DFT-PBEsol run on BaSeO4 [I41/amd] finished: formation energy = -1.7 eV/atom; vs expt.: BaSeO4 (Pnma): formation enthalpy = -1150 kJ/mol
DFT-PBEsol run on Sn2ReS2Se4 [P3m1] (remark: doubtful: it includes the strain energy of another functional's geometry) finished: formation energy = -0.2 eV/atom
DFT-r2SCAN run on Ga3InSb2As2 [R3m] finished: formation energy = -0.3 eV/atom
DFT-PBEsol run on Pd5CoGeSi2 [Amm2] finished: formation energy = -0.6 eV/atom
MS-PBEl run on SnGeTe [P4/nmm] finished: formation energy = 0.1 eV/atom
LAK run on pyrite-type SnN2 (remark: doubtful: it includes the strain energy of another functional's geometry) finished: formation energy = 0.3 eV/atom
r2SCAN+D3(BJ) run on TiLa2MgO6 [R-3] finished: formation energy = -3.6 eV/atom
r2SCAN+rVV10 run on FeKCsGeTe4 [I222] finished: formation energy = -0.6 eV/atom
MACE-MPA-0 (machine-learned potential) run on ZnPb6STe6 [R3m] finished: formation energy = -0.4 eV/atom
vdW-DF3-opt1 run on Ga3InPSbAs2 [Pmm2] finished: formation energy = -0.2 eV/atom
vdW-DF2 run on ScY2ZnN [P4/mmm] finished: formation energy = -0.9 eV/atom
DFT-HSE06 run on CuAgSr2 [R3m] (remark: doubtful: it includes the strain energy of another functional's geometry) finished: formation energy = -0.1 eV/atom
r2SCAN+rVV10 run on ordered Ta1.5Nb1.5Ir [R32] (remark: doubtful: it includes the strain energy of another functional's geometry) finished: formation energy = -0.5 eV/atom
rMS-RPBEl run on Ga2Hf [P6/mmm] finished: formation energy = -0.4 eV/atom
LAK run on VNb5Hf2S12 [P1] (remark: doubtful: it includes the strain energy of another functional's geometry) finished: formation energy = -1.3 eV/atom
r2SCAN+SOC run on Zn2Cu2CdSe5 [R3m] (remark: doubtful: it includes the strain energy of another functional's geometry) finished: formation energy = -0.5 eV/atom